DFT results

With MACE-MPA-0 (machine-learned potential), we obtain for InAlO3 [R32] a C44 of 79.92 GPa, a Hill-averaged Poisson ratio of 0.299, a v_L (polycrystal) of 7.198 km s⁻¹, a polycrystalline transverse sound velocity of 3.855 km s⁻¹ and a Debye temperature derived from elastic moduli of 579.0 K.

Calculations on Al₂MnCu [P4/mmm] with DFT-LDA (remark: doubtful: it includes the strain energy of another functional's geometry) yield a ΔH_f of -0.19 eV/atom.

Calculations on In₂Au₂O₃Se₃ [C2] with DFT (PBEsol) yield an average volume per atom of 18.5 Å³/atom.

Calculations on VCrP₈ [C2] with PET-OMat-S (machine-learned potential) yield a ΔH_f of -0.32 eV/atom.

Calculations on ordered W₀.₅Mo₀.₅Se₂ [P2₁/m] (-2.4% [100] uniaxial strain) with SevenNet-l3i5+D3(BJ) (machine-learned potential) yield an average volume per atom of 20.5 Å³/atom.

Calculations on HfCrO₄ [P2₁/c] with r2SCAN meta-GGA yield a maximum site-projected spin moment of 2.090 Bohr magnetons.

With rev-vdW-DF2, we obtain for TiPt₄Te₆Se₄ [P3m1] ((0001) plane strained biaxially by +2.4%) (remark: doubtful) a N(E) within ~0.4 eV of E_F of 0.400 states/eV per atom.

With HSE06 hybrid DFT, we obtain for an ultrathin sheet of SbAlSe₂Te (at the lattice parameters of SbScSe₂Te) (remark: doubtful) an electron affinity χ of 4.23 eV.

Calculations on Fe₃Co₄Ni₅ [P2/m] (shear strain of +1.5% between the [001] and [010] directions) with DFT (PBEsol) yield a total magnetic moment per atom of 1.43 μB per atom.

With MACE-MPA-0 (machine-learned potential), we obtain for Ti4InAlC2 [P-6m2] an average volume per atom of 14.5 Å³/atom.

With DFT (PBEsol), we obtain for Cs₃ZnCl₅ [I4/mcm] (+1.5% [110] uniaxial strain) a total energy per atom referenced to zero strain of 0.294 meV per atom and a uniaxial stress (tension positive) of 0.252 GPa.

With PET-OMat-S (machine-learned potential), we obtain for ordered GeS₀.₂Te₀.₈ [I4/mmm] an average volume per atom of 26.0 Å³/atom.

Measurements on Fe (Im-3m) find a shear modulus of 83 GPa (298 K) and a Young's modulus of 207 GPa (annealed). Calculations on iron [Fm3̄m] with r2SCAN meta-GGA (remark: doubtful) yield a N(E) within ~0.2 eV of E_F of 1.595 states/eV per atom, a mean Fermi velocity ⟨v_F⟩ of 3.785 10⁵ m/s, a Voigt–Reuss–Hill shear modulus of 183.2 GPa, a polycrystalline Young's modulus (Hill) of 460.4 GPa, a C11 of 454.8 GPa and a C12 of 245.5 GPa.

Calculations on AlB₂N₂As [Cm] with DFT-LDA (remark: doubtful) yield an electron effective mass of 0.41 m0.

In the lab, AlSb (F-43m) shows a smallest direct gap of 2.3 eV (300 K). Calculations on wurtzite aluminum antimonide with HSE06@PBE yield a calculated smallest direct gap of 1.598 eV.

Measurements on ScN (Fm-3m) find a highest zone-centre phonon of 340.7 cm⁻¹ (film, spectroscopic ellipsometry). Calculations on rocksalt scandium nitride with DFT-LDA (remark: without LO-TO splitting) yield a maximum zone-center phonon frequency (no LO-TO splitting) of 322 cm^-1.

With AM05, we obtain for Li₂InGaO₄ [P6̄m2] a calculated smallest direct gap of 2.088 eV.

With PET-OMat-S (machine-learned potential), we obtain for Ti₂CoNiSi₂ [P2₁/m] a ΔH_f of -0.82 eV/atom.

With DFT (PBEsol), we obtain for TiVGe₂Si₂ [F222] (shear strain of +3.38% between the [001] and [100] directions) a N(E) within ~0.2 eV of E_F of 0.355 states/eV per atom, a total energy per atom referenced to zero strain of 5.838 meV per atom and a shearing stress of 3.899 GPa.

With DFT (PBEsol), we obtain for ordered Hf₀.₆Zr₀.₄O₂ [R3̄m] ((101̄0) plane strained biaxially by +1.5%) an average volume per atom of 10.8 Å³/atom.

With GFN1-xTB (tight binding), we obtain for titanium disulfide [P6₃/mmc] (-1% [0001] uniaxial strain) (remark: doubtful: it relaxed to a cell whose proportions differ from the given one's by over 8%; without LO-TO splitting) a maximum zone-center phonon frequency (no LO-TO splitting) of 367 cm^-1.

Calculations on orthorhombic magnesium silicon nitride [Pna2₁] (+2% [100] uniaxial strain, lateral dimensions fixed) with DFT (PBE) yield a mean distance to the closest neighbouring atom of 1.845 Å, a shortest Mg–neighbor distance in the first coordination shell of 2.095 Å and a longest Mg–neighbour distance in the first coordination sphere of 2.149 Å.

With PBE+D3(BJ), we obtain for AgSbF₂Br₂ [P4mm] ((001) plane strained biaxially by -1%) a N(E) within ~0.2 eV of E_F of 0.093 states/eV per atom, a total energy per atom referenced to zero strain of 1.067 meV per atom and a half-trace of the in-plane stress tensor (compression negative) of -0.906 GPa.

With AM05, we obtain for KLaNBr [R3m] an average volume per atom of 25.3 Å³/atom.

With DFT (PBEsol), we obtain for HfCr3N4 [Pm-3m] (remark: not the ground state; without LO-TO splitting) a maximum zone-center phonon frequency (no LO-TO splitting) of 628 cm^-1.

In experiments on Co (P63/mmc), the shear modulus is 80 GPa (298 K) and the Young's modulus is 210 GPa (298 K). In experiments on Co (phase not stated), the ordered moment is 1.71 μB (for Co, net of 3d and 4s parts, neutron diffraction). Calculations on cobalt [Fd3̄m] with r2SCAN meta-GGA yield a N(E) within ~0.2 eV of E_F of 0.797 states/eV per atom, a degree of spin polarisation around E_F of -70.70 %, a Voigt–Reuss–Hill shear modulus of 89.48 GPa, a polycrystalline Young's modulus (Hill) of 233.6 GPa, a maximum site-projected spin moment of 1.959 Bohr magnetons and a total energy relative to the hexagonal close-packed (A3) phase of 158.4 meV per atom.

When NbO2 (I41/a) is measured, the density is 5.9 g/cm³ (X-ray). Calculations on niobium dioxide [Imma] with DFT (PBEsol) yield a crystal density of 4.048 g/cm³, a mean distance to the closest neighbouring atom of 1.931 Å, an a of 4.121 Å, a b-axis lattice constant of 6.792 Å, a unit-cell edge length c of 7.323 Å and a mean Nb-site bond distance (CN = 5) of 1.983 Å.

Calculations on TaMnGe₄ [C2/m] (-1.2% [010] uniaxial strain) with DFT (PBEsol) yield a longest Mn–neighbour distance in the first coordination sphere of 2.844 Å and an average strain perpendicular to the loading direction of 0.376 %.

Calculations on Nd₂NiAs₂ [P6₃/mmc] with DFT (PBE) yield a ΔH_f of -1.22 eV/atom.

With MACE-MPA-0 (machine-learned potential), we obtain for HfNbTi₂Si₄ [Pmmm] ((100) plane strained biaxially by +1.5%) a total energy per atom referenced to zero strain of 3.846 meV per atom and a half-trace of the in-plane stress tensor (compression negative) of 2.535 GPa.

Calculations on ordered ZnS₀.₅Te₀.₅ [P3m1] with r2SCAN meta-GGA yield an average volume per atom of 24.0 Å³/atom.

With DFT (PBEsol), we obtain for Al₅BN₆ [R3] ((0001) plane strained biaxially by +1%) a strain along the (0001) plane normal of -0.648 %.